Computed values

Within DFT (PBEsol), Li2TaNbO6 in C2 (+0.5% biaxial strain in the (100) plane) is found to have a theoretical band gap of 3.78 eV.

Within DFT (PBE), CaNi2Cd3 in Cmcm is found to have a largest spin moment on one atom of 0.000 μB.

WMo in R3 was studied in LAK, where its density of states within about 0.2 eV of the Fermi level equals 0.385 states/eV per atom.

Within DFT (r2SCAN), GeSiO3 in Pm-3m is found to have an energy of formation of -1.82 eV per atom.

PdCo3Si4 in Pm was studied in GFN1-xTB (tight binding), where its volume equals 13.2 Å³ per atom.

Within optB88-vdW, NaCl-type ZrP (at 7.5 GPa) is found to have a volume of 17.8 Å³ per atom. In experiments on ZrP (Fm-3m) at ambient pressure, the volume is 18.30 Å³/atom (diffraction).

Within MACE-MPA-0 (machine-learned potential), AgNaO in P4/nmm (remark: without LO-TO splitting) is found to have a top optical phonon of 361 cm⁻¹.

Within DFT (PBEsol), HfMoCN in P3m1 is found to have a density of 11.40 g/cm³, a mean distance to the nearest neighbour of 2.198 Å, a lattice constant a of 2.970 Å, a lattice constant c of 5.728 Å and a mean distance from the Mo site to its 6 nearest neighbours of 2.171 Å.

Within r2SCAN+rVV10, InCu7O4 in P2/m is found to have a volume of 13.9 Å³ per atom.

NaAu2N in P4/mmm was studied in RPBE, where its lowest optical phonon at the zone centre (negative if imaginary) equals -143.2 cm⁻¹.

Within DFT (r2SCAN), bcc La (at 2 GPa) is found to have a volume of 35.9 Å³ per atom. In experiments on La (Fm-3m) at ambient pressure, the volume is 37.13 Å³/atom (diffraction).

AgCu2Sn in P3m1 was studied in PBE+D3(BJ), where its density of states within about 0.4 eV of the Fermi level equals 0.258 states/eV per atom.

Within SevenNet-0 (machine-learned potential), h-MgO (at 12 GPa) is found to have a volume of 10.5 Å³ per atom. Measurements on MgO (Fm-3m) at ambient pressure find a volume of 9.35 Å³/atom (300 K, diffraction).

Within DFT (PBE), LiInO2 in I41/amd (+2% uniaxial strain along [001]) is found to have a lowest optical phonon at the zone centre (negative if imaginary) of 108.0 cm⁻¹.

Within PET-OMAD-S (machine-learned potential), a nanosheet of In3GaSe3S (-1.5% biaxial strain in its plane) is found to have a lowest optical phonon at the zone centre (negative if imaginary) of 36.55 cm⁻¹.

Within DFT (PBEsol), LaYCr2O6 in R3 (remark: doubtful: it includes the strain energy of another functional's geometry) is found to have an energy of formation of -2.85 eV per atom.

Within PET-OMat-S (machine-learned potential), LaYRu6Si4 in Pmmm (-3% biaxial strain in the (010) plane) is found to have an energy relative to the unstrained cell of 27.41 meV/atom and a mean in-plane stress, positive in tension of -9.341 GPa.

VPtSSe3 in P3m1 was studied in DFT (PBE), where its net moment equals 0.21 μB per atom.

Within rev-vdW-DF2, C in Fmmm (+1% uniaxial strain along [100]) is found to have a lowest optical phonon at the zone centre (negative if imaginary) of 855.6 cm⁻¹.

Ni2SnP in Pnma was studied in DFT (PBE), where its volume equals 14.8 Å³ per atom.

TaNbN2 in P-6m2 was studied in DFT (PBEsol), where its volume equals 10.6 Å³ per atom.

Within DFT (PBEsol), Hf2Au in I4/mmm (remark: without LO-TO splitting) is found to have a top optical phonon of 168 cm⁻¹.

Within DFT (PBEsol), Ga3V3N8 in P-6 (+1.5% uniaxial strain along [0001]) is found to have an energy relative to the unstrained cell of 1.924 meV/atom and a uniaxial stress, positive in tension of 3.389 GPa.

Within GW (G₀W₀@PBE), Zn3SeTe2 in P3m1 is found to have a theoretical smallest direct gap of 1.047 eV.